HfVO₄ (hafnium vanadium oxide) (No. 113), on the lattice of HfNbO4 by HSEsol -> magnetic moment 0.17 μB per atom
BaBiF6 (R-3m), at 4 GPa by DFT-r2SCAN -> lattice constant a 7.479 Å, lattice constant c 7.571 Å, density 6.252 g/cm³, mean distance to the nearest neighbour 2.202 Å, shortest distance from Ba to its first shell of neighbours 2.719 Å, longest distance from Ba to its first shell of neighbours 2.874 Å
Pu₂O₂Se (No. 164) by DFT-HSE06 (remark: doubtful) -> density of states within about 0.2 eV of the Fermi level 0.028 states/eV per atom, spin polarisation near the Fermi level 100 %
La-Cu-Ga compound La₂Cu₆Ga (No. 164) by MS-PBEl (remark: doubtful: it includes the strain energy of another functional's geometry) -> formation energy -0.19 eV per atom
LuPd₂Sb (lutetium palladium antimonide) (No. 225) by DFT-HSE06 (remark: doubtful: the cell is unstable against strain in DFT) -> elastic constant C11 112.8 GPa, elastic constant C12 120.9 GPa, elastic constant C44 47.89 GPa
rutile SnO₂, +2.25% shear strain between [110] and [001] by GW (G₀W₀@PBEsol) -> calculated band gap 2.68 eV; vs experiment: unstrained SnO2 (P42/mnm): band gap = 3.6 eV (300 K, optical)
Cr-Ni-Ga compound CrNi₂Ga (No. 221) by DFT-r2SCAN (remark: not the ground state; doubtful: it includes the strain energy of another functional's geometry) -> formation energy -0.12 eV per atom
Ir-Co compound Ir₂Co (No. 12) by DFT-r2SCAN -> density of states within about 0.4 eV of the Fermi level 1.011 states/eV per atom, spin polarisation near the Fermi level -5.19 %, largest spin moment on one atom 2.033 μB
wurtzite-stannite Cu2CdGeS4 (Pmn21) by DFT-PBEsol -> calculated band gap 0.46 eV; vs experiment: band gap = 2.05 eV (orthorhombic wurtzite-like, quoted from earlier experiment)
β-USi2 (P6/mmm), +1% biaxial strain in the (10-10) plane by WC -> magnetic moment 0.50 μB per atom
PbZn₂O₃ (lead zinc oxide) (No. 71), at 10 GPa by DFT-HSE06 -> lattice constant a 3.280 Å, lattice constant b 4.174 Å, lattice constant c 10.38 Å, density 9.018 g/cm³, mean distance to the nearest neighbour 2.086 Å, shortest distance from Zn to its first shell of neighbours 1.949 Å
Zr4VMo5Ir2 (Amm2), +1.2% shear strain between [100] and [001] by MACE-MPA-0 (machine-learned potential) -> energy relative to the unstrained cell 0.454 meV/atom, shear stress 0.688 GPa
Ta₂PdS₆ (tantalum palladium sulfide) (No. 12) by TASK -> calculated smallest direct gap 0.468 eV
Cd₄SeTe₃ (No. 156), on the lattice of Cd4STe3 by SevenNet-0 (machine-learned potential) -> bulk modulus 40 GPa
Gd-Co-In compound GdCoIn₅ (No. 123) by PET-OMat-S (machine-learned potential) -> volume 22.8 Å³ per atom
Ga₃Al₅P₇As (No. 160) by DFT-PBEsol -> electron effective mass 0.35 electron masses